Simulation summary

We ran HSE on the (10-10) surface of FeCo5 (P-62m) (3.7 Å film) (remark: doubtful: it includes the strain energy of another functional's geometry) and found that its surface energy per unit area is 1.59 J m-2.

We ran r²SCAN on a neutral aluminum-on-gallium antisite defect in orthorhombic InGa2Al5N8 (C222) (32 atoms/cell) and found that its calculated largest gap near EF is 3.109 eV and its calculated E_gap (HOMO-LUMO) is 3.109 eV.

When a vanadium dopant on a tungsten site (next to 2 S and 4 Se) in triclinic W3ReSSe7 (P1) (substituted fraction x = 1/6) is calculated with rVV10, the N(E) within ~0.4 eV of EF is 0.334 states/eV per atom.

Experiment gives Mg2Cu (Fddd) a volume of 18.22 Å³/atom (diffraction). We ran GGA-PBEsol on orthorhombic Mg2Cu (Fddd) and found that its volume is 17.6 Å³ per atom.

We ran HSE on a tetragonal CdSn4Se5(110) slab (I4/m) (13.2 Å slab) and found that its mean nearest-neighbor separation is 2.723 angstrom, its film thickness (nucleus to nucleus) is 11.45 angstrom and its minimum atomic pair distance r_min is 2.637 angstrom.

We ran HSE06+D3(BJ) on monoclinic Hf2Pt3S7Se3 (Cm) (remark: doubtful: it includes the strain energy of another functional's geometry) and found that its formation enthalpy is -0.93 eV atom⁻¹.

We ran GGA-PBEsol on orthorhombic Sr2TaNO3 (Cmcm) and found that its volume is 14.6 Å³ per atom.

We ran GGA-PBEsol on orthorhombic K2SiP2 (Ibam) and found that its volume is 26.5 Å³ per atom.

We ran revTPSS on antifluorite magnesium germanide (Fm-3m) and found that its volume is 21.7 Å³ per atom.

We ran HSE06+D3(BJ) on the (11-20) surface of InGaZnO4 (R3m) (6.6 Å film) and found that its ionisation energy is 7.34 eV.

When a neutral Hf vacancy in Hf2CSn (R-3m) (28-atom cell) is calculated with HSEsol, the N(E) within ~0.4 eV of EF is 0.269 states/eV per atom.

When the (311) surface of PtIn2 (Fm-3m) (9.6 Å film) is calculated with HSE, the N(E) within ~0.2 eV of EF is 0.454 states/eV per atom.

We ran r²SCAN on Sc3Al2As3Se3 (Pmm2) and found that its ρ is 3.511 g/cm³, its mean nearest-neighbor separation is 2.474 angstrom, its unit-cell edge length a is 4.116 angstrom, its unit cell dimension b is 12.58 angstrom, its lattice parameter c is 5.941 angstrom and its Al–neighbour distance averaged over the 4 closest atoms is 2.462 angstrom.

We ran HSE on a hexagonal Zr4ZnInC2(11-20) slab (P-6m2) (8.3 Å slab) and found that its calculated electronic band gap is 0.00 eV.

When a hexagonal Y3Pd2Sn3(10-10) slab (P-62m) (19.6 Å slab) is calculated with HSE, the work function φ is 3.58 eV.

When a tin dopant on an aluminum site in trigonal ZrRuAl (P31m) (substituted fraction x = 1/9) is calculated with GGA-PBEsol, the substitutional energy is 0.14 eV.

We ran HSE on a neutral nickel monovacancy (next to 8 Al, 2 Ni and 4 Rh) in triclinic Rh3CoNi3Al7 (P1) (relative to the pure elements, supercell of 28 atoms) (remark: doubtful: it includes the strain energy of another functional's geometry) and found that its formation enthalpy is -0.48 eV.

When the (001) surface of BaLa2SnO6 (P21/c) (17.4 Å film) is calculated with GGA-PBEsol, the surface energy per unit area is 1.12 J m-2.

We ran r²SCAN on a neutral tin monovacancy (site 3 of 5) in rhombohedral ScZr4Ni5Sn5 (R3m) (45 atoms/cell) and found that its average outward displacement of the defect's nearest neighbors is 0.054 angstrom and its greatest distance moved by any host atom is 0.055 angstrom.

When the (100) surface of SrMnNiGe2 (I-4m2) (6.2 Å film) is calculated with GGA-PBEsol, the mean nearest-neighbor separation is 2.499 angstrom, the film thickness (nucleus to nucleus) is 4.262 angstrom and the minimum atomic pair distance r_min is 2.270 angstrom.

When hexagonal CoAl3 (P63/mmc) is calculated with PET-OMat-S (machine-learned potential), the shear modulus (VRH average) is 54.30 GPa, the Young's modulus (Voigt–Reuss–Hill average) is 142.2 GPa, the C11 is 207.7 GPa, the C12 is 134.0 GPa, the C13 is 48.86 GPa and the C33 is 242.1 GPa.

We ran GGA-PBEsol on a rhenium dopant on a silicon site in gamma-nickel orthosilicate (substituted fraction x = 1/8) (remark: doubtful) and found that its total magnetization of the cell is 29 μ_B and its maximum local spin moment is 1.564 μ_B.

When cubic Mn23C6 (Fm-3m) is calculated with GGA-PBEsol (remark: doubtful), the formation enthalpy is -0.20 eV atom⁻¹.

When a (110) slab of Tl5BiTe4 (thickness: approx. 9 Å, indexing: ordered cell, substitution: In for outermost Tl) is calculated with r²SCAN, the EA is 3.74 eV.